Simulation summary

- Na2Hg (space group I4/mcm, #140): MACE-MPA-0 (machine-learned potential) (remark: without LO-TO splitting) highest phonon wavenumber at q = 0 (without LO–TO splitting) 136 cm^-1
- CoNiGeSi (space group Pmn21, #31), [100] axis strained uniaxially by -1.5%: PBE distance from silicon to the furthest atom in its first coordination sphere 2.725 Å
- chalcopyrite AgGaS2, +1% isotropic strain within the (001) plane: PBE electron effective mass m* 0.14 m₀
- ordered Ge0.5Si0.5O2 (space group I-4, #82): PBEsol static dielectric constant ε0 5
- GaAlO3 (space group Cm, #8), [001] axis strained uniaxially by +3%: PBEsol a 11.86 Å, lattice parameter b 2.983 Å, cell parameter along the c axis 5.894 Å, ρ 4.768 g/cm³, ⟨dNN⟩ 1.835 Å, shortest Ga–X distance (X in the first shell) 1.824 Å
- LaYCu2Sb4 (space group P4mm, #99), [100] axis strained uniaxially by -2.4%: PBEsol density of states within about 0.2 eV of the Fermi energy 0.275 states/eV per atom, elastic strain energy 4.293 meV atom⁻¹, uniaxial tensile stress (negative in compression) -2.451 GPa
- BiSb5Se3Te6, sheet, uniaxial Δa/a0 = -1.5%, with a the shortest lattice vector: PBEsol ionisation energy 4.9 eV
- YAlSe3 (space group P63/mmc): PET-OMat-S+D3(BJ) (machine-learned potential) ΔE relative to Imma -15.76 meV atom⁻¹
- ordered CoCuIn0.5Al0.5 (space group P-6m2, #187): LDA (VWN) DOS(EF) 0.646 states/eV per atom, electron spin polarization in an energy window around EF -33.23 %, largest local magnetic moment (spin contribution) 0.931 μB
- LiAgF2 (space group Cm), -1.6% uniaxial strain along [100]: PBEsol volume per atom 11 Å³ per atom
- tetragonal BaTiO3 (space group P4mm, #99), +1% isotropic strain within the (001) plane: PBEsol elastic strain energy 2.224 meV atom⁻¹, mean in-plane normal stress in the tension-positive convention 2.966 GPa
- BaFe2HfO6 (space group R3, #146), +1% isotropic strain within the (10-10) plane: PBE cell parameter along the c axis 14.70 Å, ρ 6.759 g/cm³, ⟨dNN⟩ 2.030 Å, shortest O–X distance (X in the first shell) 1.919 Å, distance from oxygen to the furthest atom in its first coordination sphere 2.338 Å, out-of-plane strain normal to (10-10) -0.647 %
- ZnSnO3 (space group R32), -2.4% biaxial strain in the (0001) plane: PET-OMAD-S (machine-learned potential) volume per atom 11 Å³ per atom
- ordered In0.75Al0.25N (space group P-43m, #215): HSE06 calculated band gap 1.5 eV
- Cr2AlBi (space group P21, #4), (001)-plane biaxial strain: +3%, cell clamped out of plane: LDA (remark: doubtful) elastic strain energy 23.96 meV atom⁻¹
- Al3P2As (space group Imm2, #44): PET-OMat-S+D3(BJ) (machine-learned potential) B0 83 GPa
- pseudobrookite-type MgTi2O5: PBEsol ΔEf -3.1 eV per atom [experiment: formation enthalpy = -2509 kJ/mol, or -3.251 eV/atom (298 K, NIST-JANAF thermochemical tables)]
- CuAlCl4 (space group P2/m), -1.2% uniaxial strain along [100]: LDA electron effective mass m* 0.42 m₀
- Si3Sb4 (space group P31c, #159): PBEsol (remark: doubtful) Voigt–Reuss–Hill shear modulus 8.24 GPa, Hill-averaged Young's modulus 22.58 GPa, C11 37.33 GPa, C12 26.23 GPa, C13 17.53 GPa, C33 67.84 GPa
- Sn2Si3 (space group Imm2), +0.5% biaxial strain in the (100) plane: GFN1-xTB (tight binding) volume per atom 26 Å³ per atom
- cubic Ag2O (space group Pn-3m): PBE+D3 (remark: doubtful: the cell is unstable against strain in DFT) C11 68.18 GPa, C12 69.51 GPa, C44 11.81 GPa
- Fe2Co2PtNi3 (space group P4mm, #99), [001] axis strained uniaxially by -2%: PBE volume per atom 12 Å³ per atom
- MgSc2S4 (space group Fd-3m, #227), (001)-plane biaxial strain: +3%, cell clamped out of plane: PBEsol elastic strain energy 17.52 meV atom⁻¹, mean in-plane normal stress in the tension-positive convention 4.301 GPa
- Ni4Sn3Si (space group Pm), -1.5% biaxial strain in the (010) plane: MACE-MPA-0 (machine-learned potential) volume per atom 16 Å³ per atom